Computed values

formula; space group; system; observed; method; result
Rb2SrCl4; I4/mmm, #139; -; -; r2SCAN+rVV10; V/N 28.8 A^3/atom
protactinium monoxide; Fm-3m, #225; -; density 13.4 g/cm³ (B1); DFT (r2SCAN); "density 13.78 g/cm3; energy above the lowest-energy combination of other phases 309 meV per atom; energy of cohesion 7.17 eV atom⁻¹; D(E_F) 1.80 per eV per atom"
Na2Tl2P2S6; C2/m, #12; -; -; r2SCAN+rVV10; V/N 25.2 A^3/atom
Li6Zn5Si2; R3m, #160; -; -; r2SCAN+rVV10; "density 4.03 g/cm3; energy of cohesion 2.38 eV atom⁻¹; D(E_F) 0.13 per eV per atom"
BiRhSe; P213; -; -; r2SCAN+rVV10; V/N 21.0 A^3/atom
Ni2Ga2Ge; P-3m1, #164; -; -; DFT (PBEsol); intrinsic resistivity at 300 K 10.7 uOhm cm
beryllium sulfide; P42/mnm, #136; -; BeS (F-43m): band gap 5.5 eV; hybrid DFT (HSE06); calculated electronic band gap 4.28 eV
Mg3Ag2Sn3; Imm2, #44; -; -; DFT (r2SCAN); "flat-surface absorptance averaged over the solar spectrum 31 %; Q_LSP (−ε′/ε″) at 633 nm 1.08; power reflection coefficient at 633 nm 59 %; daylight transmittance at a film thickness of 10 nm 50 %; ΔR between polarizations at 633 nm 18 points; color coordinate difference a* − b* 46"
NbO(PO4); P4/n; -; -; an independent-particle absorption spectrum (r2SCAN+rVV10, shifted to HSE06's gap); "birefringence Δn at 589 nm 0.108; real refractive index (589 nm) 1.99; calculated absorption onset relative to the band gap 0.19 eV"
MgTi3N4; Cmmm; -; -; DFT (r2SCAN); magnetization M 0.00 μ_B/atom
TaSeS; R3m; -; -; DFT-LDA; heat of formation -1.00 eV atom⁻¹
LaZnIn3; I4mm, #107; -; -; DFT (r2SCAN); magnetization M 0.00 μ_B/atom
K2MgPd2; P4/nmm, #129; -; -; r2SCAN, from the optical spectrum; ħω_p (Drude) 3.40 eV
ordered K0.5Na0.5NbO3; R3m, #160; -; -; hybrid DFT (HSE06); calculated electronic band gap 3.71 eV
CsTlSb2O4; C2, #5; start: r²SCAN; -; G0W0@r2SCAN; "smallest direct quasiparticle gap from G0W0 on top of r2SCAN 4.17 eV; ΔE_g (direct minus fundamental, G0W0 from r²SCAN) 0.43 eV"
Nb2Ru; P-3m1, #164; -; -; DFT (r2SCAN); magnetization M 0.00 μ_B/atom
Cs3CuTeS9; Cmce, #64; -; volume 29.61 Å³/atom (diffraction); r2SCAN+rVV10; V/N 29.2 A^3/atom
rhombohedral perovskite lanthanum aluminate; -; -; -; DD-r2SCANH with spin-orbit coupling; bandgap difference (lowest direct − fundamental, DD-r2SCANH) 0.02 eV
Na2Be3Al2F14; P1, #1; -; -; r2SCAN+rVV10; static dielectric constant ε_0 3.8
Pd2AgH2; P-3m1; -; -; linear response in PBEsol; electron-phonon mass enhancement parameter λ 0.42
MgSb2Te3I2; P-3m1, #164; -; -; hybrid DFT (HSE06); calculated smallest valence-to-conduction band separation at the same k-point 1.12 eV
BiSn3Se4Br; Cm; -; -; r2SCAN+rVV10; heat of formation -0.47 eV atom⁻¹
cobalt oxyhydroxide; Pnnm, #58; spin-paired calculation; -; r2SCAN+U; heat of formation -1.17 eV atom⁻¹
Na6CdTe4; P-42m, #111; -; -; r2SCAN, of the electrons alone, at long wavelengths; "birefringence Δn 0.035; refraction index 2.148"